When BaSrCaPbSe4 (P2/m) is calculated with r²SCAN, the calculated band gap is 2.42 eV. When a MgSc2Se(11-20) slab (R-3m) (7.2-Å-thick slab) is calculated with DFT-LDA, the calculated band gap is 0.00 eV. When a TiVRuSn(110) slab (F-43m) (11.1-Å-thick slab) is calculated with HSE, the calculated band gap is 0.00 eV. Experiment gives Ag (Fm-3m) a band gap of 0 eV (a metal, no gap). We ran r²SCAN+rVV10 on Ag and found that its calculated band gap is 0.00 eV. When a MgBe2Zn2S5(11-20) slab (R3m) (7.3-Å-thick slab) is calculated with GGA-PBEsol, the calculated band gap is 3.06 eV. When HfCoSi (Pnma) is calculated with r²SCAN+rVV10+SOC, the calculated band gap is 0.00 eV. We ran HSEsol on Ba4GeTeIBr (P2/m) and found that its calculated band gap is 0.42 eV. We ran r²SCAN on BaSrPdAg (F-43m) and found that its calculated band gap is 0.00 eV. We ran HSEsol on a Ca2Zn3(100) slab (Immm) (8.8-Å-thick slab) and found that its calculated band gap is 0.00 eV. When Sc3Hf2ZrRu3Ir3 (Imm2) is calculated with HSE, the calculated band gap is 0.00 eV. When a (10-11) film of Pt2B (t ≈ 10 Å, outermost Pt atoms replaced with Ni) is calculated with HSE, the calculated band gap is 0.00 eV. We ran HSE on a (110) film of Ba3Ga2 (about 12 Å thick) and found that its calculated band gap is 0.00 eV.